Simulation summary

## intermetallic TiMoAl4 (C2/m)
PET-OMAD-S (machine-learned potential) results
volume: 15.1 Å³/atom

## In (Im-3m)
PET-MAD-S 1.6 (machine-learned potential) results
volume: 26.4 Å³/atom
measured: In (I4/mmm): volume = 25.49 Å³/atom (diffraction)

## rubidium oxide RbO (Immm)
PBE+D3(BJ) results
volume: 22.3 Å³/atom

## InBNP (R3m)
PET-OMat-S (machine-learned potential) results
volume: 14.1 Å³/atom